Simulation summary

Calculations on CoAgAl (P3m1) with PET-OMat-S (machine-learned potential) yield an elastic stiffness c44 of 37.76 GPa, an isotropic Poisson ratio (VRH) of 0.338, a longitudinal wave speed cL in a polycrystal of 4.775 km s⁻¹, a polycrystalline transverse sound velocity of 2.361 km s⁻¹ and an elastic-constant Debye temperature TD of 321.3 K. Calculations on Pd2Cu3Au3 (P2/m) with DFT (r2SCAN) yield an average nearest-neighbor distance at the 12-coordinate Pd site of 2.751 Å. With hybrid DFT (HSE06), we obtain for KBa2BiO5 (Immm) (biaxial ε∥ = -0.5%, (010) plane) a cell volume per atom of 18.6 Å^3/atom. With DFT (PBEsol), we obtain for zinc-blende cadmium selenide (biaxial ε∥ = +0.8%, (110) plane) a conduction-band effective mass of 0.05 m0. Measurements on CdSe (F-43m) find an electron mass of 0.119 m_e (film, doped, 10.5 nm, 4.2 K, cyclotron resonance). Calculations on MnTeS2 (R-3m) (biaxial ε∥ = -2%, (0001) plane) with DFT (PBEsol) (remark: doubtful) yield a MAE (positive for easy axis) of -0.119 meV per atom. Calculations on C8H6I4 (P-1) with r2SCAN+D3(BJ) yield a cell volume per atom of 16.8 Å^3/atom. Calculations on C8H2Cl4O4 (C2/m) (at 1.5 GPa) with evGW0@r2SCAN yield a computed electronic band gap of 6.03 eV. With AM05, we obtain for MgLuPd4In2 (R-3m) (+1.5% uniaxial strain along [0001]) a density of states N(E) averaged over approximately EF ± 0.2 eV of 0.372 states/eV per atom. Calculations on Cs2InF5 (P4/mmm) (biaxial ε∥ = +1.5%, (001) plane) with DFT (PBEsol) yield a total energy per atom referenced to zero strain of 0.911 meV per atom and an average in-plane stress (tensile positive) of 0.462 GPa. With PET-OMAD-S (machine-learned potential), we obtain for Ba3In2Bi4 (C2/m) a G_VRH of 11.20 GPa, a VRH Young's modulus of 29.13 GPa, an isotropic Poisson ratio (VRH) of 0.301, a longitudinal wave speed cL in a polycrystal of 2.320 km s⁻¹, a polycrystalline transverse sound velocity of 1.238 km s⁻¹ and an elastic-constant Debye temperature TD of 123.2 K. Calculations on ordered IrIn0.2Al0.8 (P4/mmm) with DFT (PBEsol) yield a cell volume per atom of 14.0 Å^3/atom. With HSE06+D3, we obtain for S (sulfur) (Cmcm) (at 3 GPa) a computed lowest direct bandgap of 1.646 eV. With r2SCAN+D3(BJ), we obtain for C6H10N2O4 (Ibam) a computed lowest direct bandgap of 1.729 eV. Calculations on HfW2S8 (P-3m1) with DFT (LDA) yield a cell volume per atom of 23.4 Å^3/atom. Calculations on Ga2Al2N3Sb (Cm) with DFT (PBEsol) yield a cell volume per atom of 16.7 Å^3/atom. With hybrid DFT (HSE06), we obtain for FeAl6Ge2 (P-62m) a computed electronic band gap of 0.00 eV. With PBEsol+D3(BJ), we obtain for C6H17BiN2O5 (P-1) (remark: doubtful) a harmonic mean of the directional hole effective masses of 7.515 m0. With DFT (LDA), we obtain for CaInI3 (R3m) a harmonic mean of the directional hole effective masses of 1.174 m0. With PET-OMat-S (machine-learned potential), we obtain for TaTi5Pt2 (P-4m2) (constrained to the TaTi5Fe2 lattice) a bulk modulus of 224 GPa. Calculations on Nb3Mo3PbGe (R3) with vdW-DF3-opt1 yield a cell volume per atom of 16.8 Å^3/atom. With rev-vdW-DF2, we obtain for SbAs5S3Se6 (Cm) ([100] axis strained uniaxially by -3%) (remark: doubtful: the gap is so narrow that the bands may be inverted) a conduction-band effective mass of 0.13 m0. With DFT (r2SCAN), we obtain for MoMnFeZn (F-43m) (remark: doubtful) a bulk modulus of 145 GPa. Calculations on CoPt (P-3m1) with PET-OMat-S (machine-learned potential) (remark: without LO-TO splitting) yield a highest optical phonon frequency at Γ of 285 cm⁻¹. With optB86b-vdW, we obtain for RhCu5 (P2/m) a net spin moment of 0.01 μB per atom.